Zr4CoPd [P4/mcc], (1 0 1) facet, 4.1 Å slab by PBEsol → work function Φ 3.65 eV
Ti2RuB2 [P4/mbm], (1 0 0) facet, 5.8 Å slab by r2SCAN → mean nearest-neighbor separation 2.060 Å, distance between the top and bottom atomic planes of the slab 4.794 Å, minimum distance between any two atoms 1.727 Å
AlVO4 [C2/m], tin dopant on a vanadium site, substituted fraction x = 1/6 by r2SCAN (remark: doubtful) → substitution energy 5.46 eV
Ga2SiO5 [Cmcm] by r2SCAN+D4 → theoretical energy gap 4.01 eV
Y2Pd6B [Fm-3m], neutral palladium-on-yttrium antisite defect, pure-element reservoirs, 36-atom supercell by PET-OMat-S (machine-learned potential) → formation energy 2.42 eV
CdCo2F6 [P-31m], (10-10) facet, 13.4 Å slab by HSE06 → theoretical energy gap 3.86 eV
BeAg2SnTe4 [I-4] by HSE06 → ρ_calc 5.853 g cm⁻³, mean nearest-neighbor separation 2.580 Å, a-axis length 6.348 Å, c-axis lattice parameter 12.02 Å, average Te nearest-neighbor distance 2.451 Å
Sn2Ge2SeS5 [P21] by r2SCAN-L (remark: doubtful: it includes the strain energy of another functional's geometry) → enthalpy of mixing ΔH_mix from the P21/c end members SnGeSe3 and SnGeS3 4.012 meV per atom
GaAl4BP6 [P1], neutral aluminum-on-phosphorus antisite defect (site 4 of 6), pure-element reservoirs, 24-atom supercell by r2SCAN → formation energy 4.55 eV
Rh3Ni [Pmmm], (110) surface, 4.3 Å film by r2SCAN → average DOS within approximately ±0.2 eV of the Fermi level 1.354 states/eV per atom, spin polarization around the Fermi energy -31.40 %, largest atomic spin magnetic moment 1.124 μ_B
TiMo2S6 [Cm] by HSE06+D3(BJ) (remark: doubtful) → theoretical direct gap Eg,dir 0.567 eV
TaV5W4 [P4/mmm] by PBEsol → ΔEf -0.06 eV per atom
YSc2InN4 [C2/m] by HSE06 → theoretical largest energy gap near the Fermi level 1.814 eV, theoretical energy gap between occupied and unoccupied states 1.814 eV
PdSn2 [Fm-3m], neutral oxygen interstitial, 24-atom supercell by r2SCAN → maximum change in position of a host atom 0.192 Å
enargite-type Cu3PSe4, bismuth dopant on a phosphorus site, substituted fraction x = 1/4 by PBEsol → theoretical largest energy gap near the Fermi level 0.313 eV, theoretical energy gap between occupied and unoccupied states 0.000 eV; vs observed: undoped Cu3PSe4 (Pmn21): band gap = 1.35 eV (optical band gap)
Tl2ZrF6 [P-3m1], (10-10) facet, 15.8 Å slab by HSE06 → theoretical direct gap Eg,dir 6.509 eV